Simulation summary

- tetragonal strontium bromide iodide (SrIBr) (P4/nmm): GW (G0W0@PBE) calculated lowest direct band-gap energy E_dir 5.074 eV; vs expt.: SrIBr (Pnma): optical gap 5.7 eV (78 K)
- orthorhombic Sn2GeSiO8 (Cmmm), +4.5% biaxial strain in the (001) plane, other dimensions held: hybrid DFT (HSE06) calculated lowest direct band-gap energy E_dir 2.021 eV
- orthorhombic CuY2KS4 (Cmcm), -0.5% biaxial strain in the (001) plane: DFT (r2SCAN) calculated lowest direct band-gap energy E_dir 1.220 eV
- AlB3N3P (Imm2): rev-vdW-DF2 calculated lowest direct band-gap energy E_dir 2.166 eV
- monoclinic Ti3HfO8 (Cm), +6.75% shear strain between [100] and [010]: DFT (PBEsol) calculated lowest direct band-gap energy E_dir 3.081 eV
- hexagonal indium monosulfide (InS) (P6_3/mmc): hybrid DFT (HSE06) calculated lowest direct band-gap energy E_dir 1.691 eV; vs expt.: InS (β, orthorhombic): smallest direct gap 2.58 eV
- PbAl2ZrO6 (I-42m): DFT (PBEsol) calculated lowest direct band-gap energy E_dir 2.857 eV
- monoclinic AlGaN2 (C2/m), on the lattice of ScAlN2: HSEsol calculated lowest direct band-gap energy E_dir 2.566 eV
- monoclinic Ga3InO6 (Cm), at 9 GPa: HSE06@PBE calculated lowest direct band-gap energy E_dir 3.770 eV; vs expt.: In0.5Ga1.5O3 (alloy, monoclinic beta-Ga2O3 type (dominant), C2/m): band gap 4.55 eV (film)
- ScSbSeTe2, sheet, +4% biaxial strain in its plane: hybrid DFT (HSE06) calculated lowest direct band-gap energy E_dir 1.496 eV
- rhombohedral MgSrO2 (R-3m): HSE06@PBE calculated lowest direct band-gap energy E_dir 5.590 eV
- monoclinic Al4Ga3InN8 (Pm): DFT (PBEsol) calculated lowest direct band-gap energy E_dir 2.163 eV
- orthorhombic Zr2Au2K2PN3 (Fmm2): HSE06@PBE calculated lowest direct band-gap energy E_dir 0.953 eV
- orthorhombic lead metastannate (PbSnO3) (Amm2): GW (G0W0@PBE) calculated lowest direct band-gap energy E_dir 3.016 eV; vs expt.: PbSnO3 (Fd-3m): band gap 2.8 eV (powder, UV-vis diffuse reflectance)
- rutile GeO2 (P42/mnm), +1.6% uniaxial strain along [100]: GW (G0W0@PBE) calculated lowest direct band-gap energy E_dir 3.023 eV; vs expt.: unstrained GeO2 (rutile, P42/mnm): band gap 4.68 eV
- trigonal zinc fluoride (ZnF2) (P3_121): GW (G0W0@PBE) calculated lowest direct band-gap energy E_dir 7.532 eV; vs expt.: ZnF2 (P42/mnm): band gap 7.0 eV
- monoclinic SnHfO4 (P2_1/c): DFT (PBE) calculated lowest direct band-gap energy E_dir 2.360 eV
- monoclinic Ge5Si9 (Cm), +3.6% shear strain between [001] and [010]: HSE06@PBE calculated lowest direct band-gap energy E_dir 1.585 eV
- triclinic Cd3Br4Cl2 (P-1), -3.6% biaxial strain in the (100) plane, other dimensions held: DFT-LDA calculated lowest direct band-gap energy E_dir 2.858 eV
- InAlCdO4 (R3m), on the lattice of InAlZnO4: hybrid DFT (HSE06) calculated lowest direct band-gap energy E_dir 2.974 eV
- monoclinic Ge8SSe7 (Pm), +1.2% biaxial strain in the (001) plane: r2SCAN+rVV10 calculated lowest direct band-gap energy E_dir 1.290 eV
- A-lanthana: DFT (PBE) calculated lowest direct band-gap energy E_dir 3.975 eV; vs expt.: La2O3 (C-form, Ia-3): optical gap 5.6 eV (film, onset of strong absorption, UV absorption edge)
- rhombohedral ZnMgSe2 (R3m): DFT (PBE) calculated lowest direct band-gap energy E_dir 1.557 eV
- rhombohedral TiCdN2 (R-3m), -0.8% biaxial strain in the (0001) plane: DFT (PBE) calculated lowest direct band-gap energy E_dir 1.187 eV